Simulation summary

| formula | symmetry | system | method | remark | result | experimental value |
|---|---|---|---|---|---|---|
| Zr2Sn3S10 | P-3m1 | In substituting for Sn (site 2 of 2), 1 in 9 | DFT-LDA | - | calculated widest gap near the Fermi level 0.561 eV; calculated gap between filled and empty levels 0.000 eV | - |
| tetragonal RaZnPF | P4/nmm | - | LAK | - | calculated widest gap near the Fermi level 0.966 eV; calculated gap between filled and empty levels 0.966 eV | - |
| ilmenite-type MgGeO3 | R-3 | W substitutional on Ge (W_Ge), site fraction 1/8 | mBEEF | - | calculated widest gap near the Fermi level 3.449 eV; calculated gap between filled and empty levels 0.000 eV | undoped MgGeO3 (Pbca): optical gap = 5.68 eV (polycrystal, 295 K, diffuse reflectance) |
| monoclinic CdZn2O3 | Cc | - | HSE06 hybrid DFT | - | calculated widest gap near the Fermi level 1.725 eV; calculated gap between filled and empty levels 1.725 eV | - |
| tetragonal MgC2 | P42/mnm | Fe substitutional on Mg (Fe_Mg), site fraction 1/16 | DD-r2SCANH | - | calculated widest gap near the Fermi level 3.542 eV; calculated gap between filled and empty levels 3.542 eV; net spin moment of the cell 2 μB; largest spin moment on one atom 1.961 μB | - |
| rhombohedral CsScS2 | R-3m | - | HSE06 hybrid DFT | - | calculated widest gap near the Fermi level 2.621 eV; calculated gap between filled and empty levels 2.621 eV | - |
| rhombohedral KCd4P3 | R-3m | Zn substitutional on Cd (Zn_Cd) (3-fold site), site fraction 1/16 | HSE06 hybrid DFT | - | calculated widest gap near the Fermi level 0.764 eV; calculated gap between filled and empty levels 0.764 eV | - |
| orthorhombic AgNi2GaF8 | Cmmm | - | DFT-LDA | doubtful | calculated widest gap near the Fermi level 1.178 eV | - |